{"compound": "MgSn4Se5", "space_group": "#12", "method": "GGA-PBEsol", "atomic volume [Å³/atom]": 25.4}
{"compound": "CsCl-type PdAl", "method": "GGA-PBEsol", "remark": "doubtful: the cell isn't fully relaxed", "atomic volume [Å³/atom]": 14.1}
{"compound": "ordered Ta3Te1.5S0.5", "space_group": "#38", "system": "-2% axial strain in the [010] direction", "method": "rVV10", "atomic volume [Å³/atom]": 22.3}
{"compound": "MgInAlO4", "space_group": "#160", "method": "GGA-PBEsol", "atomic volume [Å³/atom]": 11.2}
{"compound": "Sn2Pb3Se2Te3", "space_group": "R3m", "method": "r2SCAN meta-GGA", "atomic volume [Å³/atom]": 31.6}
{"compound": "LaCo2BGe", "space_group": "#107", "method": "DFT-LDA", "atomic volume [Å³/atom]": 14.5}
{"compound": "SrSnS3", "space_group": "#12", "method": "r2SCAN meta-GGA", "atomic volume [Å³/atom]": 24.7}
{"compound": "Hf5Au", "space_group": "#65", "method": "GGA-PBEsol", "atomic volume [Å³/atom]": 20.4}
{"compound": "InTaO4", "space_group": "#12", "experiment": "InTaO4 (P2/c): volume = 11.98 Å³/atom (diffraction)", "method": "GGA-PBEsol", "atomic volume [Å³/atom]": 14.2}
{"compound": "Ba2SeH2", "space_group": "#139", "system": "+1% equibiaxial strain in (100)", "method": "WC", "atomic volume [Å³/atom]": 23.7}
{"compound": "Zn3S2Se", "space_group": "#186", "method": "PET-MAD-S 1.6 (machine-learned potential)", "atomic volume [Å³/atom]": 20.6}
{"compound": "α-NaFeO2-type SrHfN2", "space_group": "#166", "system": "+2% equibiaxial strain in (0001)", "method": "GGA-PBEsol", "atomic volume [Å³/atom]": 14.5}
{"compound": "ordered Zn0.75Cd0.25S", "space_group": "#215", "method": "SevenNet-l3i5 (machine-learned potential)", "atomic volume [Å³/atom]": 21.6}
{"compound": "K2MnF2Cl4", "space_group": "#139", "method": "r2SCAN meta-GGA", "atomic volume [Å³/atom]": 22.8}
{"compound": "SrMgAu2Si2", "space_group": "#164", "method": "HSE06 hybrid DFT", "atomic volume [Å³/atom]": 20.3}
{"compound": "ordered Ta0.25Nb0.75P", "space_group": "#8", "method": "GGA-PBEsol", "atomic volume [Å³/atom]": 15.5}
{"compound": "InSCl", "space_group": "R3m", "method": "r2SCAN+D3(BJ)", "atomic volume [Å³/atom]": 27.5}
{"compound": "Zr2Ir", "space_group": "I4/mmm", "method": "r2SCAN meta-GGA", "atomic volume [Å³/atom]": 19.3}
{"compound": "CaYSe2", "space_group": "#123", "method": "SG4", "atomic volume [Å³/atom]": 23.7}
{"compound": "Ga2Al3As2Sb3", "space_group": "#160", "system": "under an applied pressure of 1.5 GPa", "method": "optB88-vdW", "atomic volume [Å³/atom]": 26.9}
{"compound": "In2GaAsPSb", "space_group": "#1", "method": "r2SCAN meta-GGA", "atomic volume [Å³/atom]": 27.5}
{"compound": "CuS", "space_group": "#131", "experiment": "CuS (P63/mmc): volume = 16.82 Å³/atom (55 K, diffraction)", "method": "MACE-MPA-0 (machine-learned potential)", "atomic volume [Å³/atom]": 18.0}
{"compound": "MoI6", "space_group": "#148", "system": "under an applied pressure of 8 GPa", "method": "rVV10", "atomic volume [Å³/atom]": 29.6}
{"compound": "Na2LiPb", "space_group": "#216", "method": "PET-OMAD-S (machine-learned potential)", "atomic volume [Å³/atom]": 24.8}